Simulation summary

chalcopyrite MgSiP₂ by evGW0 from r²SCAN -> least direct gap by evGW0 2.40 eV; vs observed: band gap 2.34 eV (chalcopyrite, UV-vis-NIR transmittance)
BiInTeO₆ (P312) by G0W0@r²SCAN (with r²SCAN's spin-orbit coupling added) -> calculated least direct gap by G0W0 with spin-orbit coupling 3.30 eV, calculated excess of the least direct gap over the band gap by G0W0 with spin-orbit coupling 0.02 eV
Rb3YF6 (I4/mmm) by r²SCAN0 -> calculated band gap 8.2 eV
V2SiO5 (Fddd) by r²SCAN+U -> density 3.88 g/cm³, energy above competing phases -11 meV/atom
magnesium mercury telluride (Mg₂HgTe₃) (Imm2), temperature: 600, bands: hse06, carriers: electrons, doping: 19 by AMSET without the carriers' screening of phonons (r²SCAN's bands fitted to HSE06's, with spin-orbit coupling) -> mobility of electrons at 600 K by AMSET 80 cm²/(V s), mobility of electrons at 600 K by AMSET along the second-best axis 73 cm²/(V s), share of polar phonons in the pure crystal's scattering of electrons at 600 K 97 %, rate at which polar phonons scatter electrons in the pure crystal at 600 K 120.0 per ps, mobility with 10¹⁹ electrons per cm³ at 600 K by AMSET 65 cm²/(V s), conductivity with 10¹⁹ electrons per cm³ at 600 K by AMSET 104 S/cm
magnesium beryllium telluride (MgBe₂Te₃) (Cc) by r2SCAN -> lattice thermal conductivity along a at 300 K by the Boltzmann equation in r2SCAN 15.79 W/(m K), lattice thermal conductivity along b at 300 K by the Boltzmann equation in r2SCAN 14.65 W/(m K), lattice thermal conductivity along c at 300 K by the Boltzmann equation in r2SCAN 15.47 W/(m K), free path beyond which half of the heat is carried at 300 K by the Boltzmann equation in r2SCAN 133.1 nm, mean lattice thermal conductivity with one isotope of each element at 300 K by the Boltzmann equation in r2SCAN 17.26 W/(m K), share of the heat-carrying phonons' scattering that is by four-phonon collisions at 300 K by the Boltzmann equation in r2SCAN 9.5 %
LaWN3 (R3c) by HSE06 -> volume 13 Å³/atom
bismuth gallium sulfide (BiGa₂S₄) (P4/nnc) by r²SCAN+rVV10 -> lattice thermal conductivity in its best direction at 300 K by the Boltzmann equation in r2SCAN 7.59 W/(m K)